Simulation summary

Q: What does SCAN0 give for monoclinic Li2MgSnSe4 (P2/m)?
A: The theoretical smallest direct gap is 1.778 eV.
When Li2MgSnSe4 (orthorhombic diamond-like, Pmn21) is measured, the band gap is 2.62 eV (powder, 300 K, UV-vis-NIR diffuse reflectance).

Task: estimate the SCAN result for hexagonal Mo3WN4 (P-6m2).
Answer: density of states within about 0.4 eV of the Fermi level 0.512 states/eV per atom

Q: What does r2SCAN give for triclinic Bi2In2S5O (P1) ((010) biaxial strain, ε = -2.25%)?
A: The static permittivity is 40.3.

Task: estimate the HSE06 result for triclinic KCdSbI5Br (P1).
Answer: theoretical smallest direct gap 3.180 eV

Q: What does MACE-MPA-0 (machine-learned potential) give for tetragonal Ga3BN2P2 (P-4m2)?
A: The volume is 13.8 Å³ per atom.

Task: estimate the PET-OMat-S (machine-learned potential) result for trigonal Ti5VC6 (P-3m1).
Answer: shear modulus (Hill average) 169.0 GPa, Young's modulus (Hill average) 414.4 GPa, elastic constant C11 472.2 GPa, elastic constant C12 136.9 GPa, elastic constant C13 148.9 GPa and elastic constant C33 457.5 GPa

Task: estimate the rVV10 result for tetragonal Ca3BiBrCl2 (P4/mmm).
Answer: elastic constant C13 10.33 GPa, elastic constant C33 80.43 GPa, elastic constant C44 14.44 GPa, Poisson's ratio (Hill average) 0.241, longitudinal speed of sound in a polycrystal 4.081 km/s and transverse speed of sound in a polycrystal 2.383 km/s

Task: estimate the HSE06 result for hexagonal ZrW2AlC2 (P6_3/mmc) (at the lattice parameters of ZrTa2AlC2).
Answer: density of states within about 0.4 eV of the Fermi level 0.408 states/eV per atom